When MoPt5 [P4/mmm] is calculated with DFT-LDA, the density of states within about 0.2 eV of the Fermi level is 1.194 states/eV per atom.
When AgAlO2 [P63/mmc] is calculated with GGA-PBEsol, the mean electron effective mass is 0.49 m_e.
When YRh2Al2 [I4/mmm] is calculated with MACE-MPA-0 (machine-learned potential) (remark: without LO-TO splitting), the highest zone-center phonon frequency is 321 cm-1.
When Ag2AsOF5 [Imm2] (+2% biaxial strain in the (001) plane) is calculated with DD-RSH-CAM, the calculated band gap is 6.53 eV.
We ran GGA-PBEsol on Mg2SrUO6 [R-3] (remark: doubtful) and found that its hole mass (harmonic mean over directions) is 3.038 m_e.
When GeSiCSn [I212121] (+2% uniaxial strain along [010]) is calculated with HSE, the calculated band gap is 1.01 eV.
When Hg2SeTe [I212121] is calculated with TM (remark: doubtful: it includes the strain energy of another functional's geometry), the formation energy is -0.09 eV/atom.
When TaNbPd3 [P4mm] is calculated with r²SCAN, the density is 12.20 g/cm³, the mean distance to the nearest neighbour is 2.727 Å, the lattice constant a is 3.341 Å, the lattice constant c is 14.46 Å and the mean distance from the Pd site to its first shell of neighbours is 2.777 Å.
When C2CuN2Se2 [C2/m] (at 2 GPa) is calculated with SOGGA11 (remark: doubtful), the density of states within about 0.2 eV of the Fermi level is 0.365 states/eV per atom and the largest spin moment on one atom is 0.000 μB.
We ran r²SCAN on Ni6AlTe2 [I4mm] and found that its formation energy is -0.28 eV/atom.
We ran GGA-PBEsol on MgV2Se4 [C2/m] and found that its volume is 18.5 Å³/atom.
When sinoite (disilicon dinitride oxide) is calculated with GGA-PBEsol, the volume is 12.1 Å³/atom. When Si2N2O (Cmc21) is measured, the volume is 11.76 Å³/atom (diffraction).
We ran r²SCAN on CrWB8 [Pmn21] and found that its lattice constant a is 2.924 Å, its lattice constant b is 11.24 Å, its lattice constant c is 4.866 Å, its density is 6.693 g/cm³, its mean distance to the nearest neighbour is 1.835 Å and its shortest distance from B to its first shell of neighbours is 1.719 Å.
When MoPt2Se5Te [Cm] (+1.5% uniaxial strain along [010]) is calculated with LAK, the calculated band gap is 0.26 eV.
When Ir3Co4 [R3m] (+1% uniaxial strain along [1-100]) is calculated with GGA-PBEsol, the lattice constant a is 2.639 Å, the lattice constant c is 43.21 Å, the density is 15.62 g/cm³, the mean distance to the nearest neighbour is 2.510 Å, the shortest distance from Co to its first shell of neighbours is 2.435 Å and the longest distance from Co to its first shell of neighbours is 2.639 Å.
When tetragonal perovskite SRO [I4/mcm] (at 3 GPa) is calculated with GGA-PBEsol, the net magnetic moment is 0.31 μB/atom. Experimentally, SrRuO3 (orthorhombic) at ambient pressure has a saturation moment per atom of 0.28 μB (low temperature).